Computed values

compound, symmetry, theory, V/N [Å^3/atom], measured
Bi3Te2O, P-3m1, PBE+D4, 28.2, -
rutile SnO2, P42/mnm, DFT-LDA, 11.9, volume 11.91 Å³/atom (diffraction)